AuRb₂CsF₄ [Imm2] by HSE06 => calculated E_g (direct) 2.748 eV
CdCa₃ [Pm3̄m] by HSE06 => formation energy from the elements -0.10 eV atom⁻¹
W₃Nb₂ [R3̄m] by PET-OMAD-S (machine-learned potential) => formation energy from the elements -0.04 eV atom⁻¹
GaIn₃Se₃S [Cm] by HISS => calculated E_g (direct) 1.714 eV
Cu₂WTa [Pm] by PBEsol => bulk modulus B_0 217 GPa
MgY3N [Pm-3m], -1.5% biaxial strain in the (001) plane by PET-OMAD-S (machine-learned potential) (remark: without LO-TO splitting) => highest optical phonon frequency at Γ 387 cm^-1
Ba₄P₂ClBr [P2/m] by r2SCAN+D3(BJ)-ATM => formation energy from the elements -1.96 eV atom⁻¹
TiHf₂SiO₈ [I4̄m2], at 3 GPa by r2SCAN => lattice parameter a 6.642 Å, length of lattice vector c 6.154 Å, ρ 6.861 g/cc, mean distance to the closest neighbouring atom 1.772 Å, d_min(Ti–first shell) 1.781 Å, distance from Ti to its farthest first-shell neighbor 1.781 Å
InCu₂LaO₄ [P3̄m1], -1.5% biaxial strain in the (0001) plane by SevenNet-0 (machine-learned potential) => elastic strain energy 3.227 meV atom⁻¹, half-trace of the in-plane stress tensor (compression negative) -2.125 GPa
Pt₂Ir₃Gd [Cmmm] by HISS => density of states N(E) averaged over approximately E_F ± 0.4 eV 0.474 states/eV per atom, spin polarisation of the electronic states near the Fermi level 0.46 %, highest spin moment of any atom 7.070 μB
TiSi3C4 [P3m1], +2.4% uniaxial strain along [0001] by PBEsol => volume 11.1 Å³/atom
HgBaS₂ [R3̄m] by rMS-RPBEl => calculated E_g (direct) 3.387 eV
GaIn₅Rh₄Ru₂ [I4mm], +3% uniaxial strain along [110] by r2SCAN => mean strain normal to the load axis -1.056 %
Zn₃HgMg₂Te₆ [P3m1] by GW (G0W0@r2SCAN) => calculated E_g (direct) 1.536 eV
Cd2Be2S3Se [R3m] by r2SCAN => ρ 4.259 g/cc, mean distance to the closest neighbouring atom 2.287 Å, lattice parameter a 3.819 Å, length of lattice vector c 38.70 Å, ⟨d_NN⟩ (Be site, 4-fold coordination) 2.262 Å
3R-niobium disulfide by GFN1-xTB (tight binding) (remark: doubtful: it relaxed to a cell whose proportions differ from the given one's by over 8%) => volume 15.9 Å³/atom
AlMn₂ [I4/mcm] by r2SCAN (remark: not the ground state; doubtful) => min. optical phonon freq. at Γ (imag. as negative) 142.5 cm^-1
WNbS₄ [P2/m] by rVV10 (remark: without LO-TO splitting) => highest optical phonon frequency at Γ 385 cm^-1
TiPtPdZn [I-4m2] by r2SCAN => volume 14.6 Å³/atom
Ag₂GeTe₃ [Imm2], on the lattice of Ag2SiTe3 by HSE06 => density of states N(E) averaged over approximately E_F ± 0.2 eV 0.110 states/eV per atom
ZnCu₂I₂Cl₂ [Cmm2] by LDA => volume 24.2 Å³/atom
Ni₆CuNb [Cmmm] by HSE06 => formation energy from the elements 0.03 eV atom⁻¹
platinum by PBEsol => density of states N(E) averaged over approximately E_F ± 0.2 eV 1.768 states/eV per atom, mean magnitude of the group velocity on the Fermi surface 4.373 10⁵ m/s, polarization-averaged intraband plasma energy 8.891 eV, ρ_0λ averaged over transport directions 3.441 10⁻¹⁶ Ω m²; vs experiment: plasma energy 5.15 eV (Drude fit by eye to infrared optical constants)
ScBa₂O₃ [Immm], -0.75% uniaxial strain along [001] by HSE06 (remark: without LO-TO splitting) => highest optical phonon frequency at Γ 474 cm^-1
Al₄NPSb₂ [Pm] by MACE-MPA-0 (machine-learned potential) => bulk modulus B_0 70 GPa
nickel stannate [R3̄], -0.75% uniaxial strain along [11-20] by PET-OMat-S (machine-learned potential) => volume 11.5 Å³/atom
Sb₂Al₃As₅ [I4̄m2], at 3 GPa by MACE-MPA-0 (machine-learned potential) => min. optical phonon freq. at Γ (imag. as negative) -35.48 cm^-1
Ru₃W₅ [Pm] by TPSS => density of states N(E) averaged over approximately E_F ± 0.2 eV 0.840 states/eV per atom
YIn₃Sb₂Se₆ [Cm] by r2SCAN => min. optical phonon freq. at Γ (imag. as negative) 36.97 cm^-1
In2Al3Sb5 [I-4m2] by LDA (remark: without LO-TO splitting) => highest optical phonon frequency at Γ 325 cm^-1
Al₃CuAg₂ [Cmmm] by HSE06 => density of states N(E) averaged over approximately E_F ± 0.2 eV 0.295 states/eV per atom
BaLaPt2Zn2 [P-3m1] by BLYP => VRH shear modulus G 16.76 GPa, Young's modulus E in the Hill approximation 45.99 GPa, elastic stiffness c11 92.25 GPa, elastic stiffness c12 69.32 GPa, elastic stiffness c13 41.26 GPa, elastic stiffness c33 69.45 GPa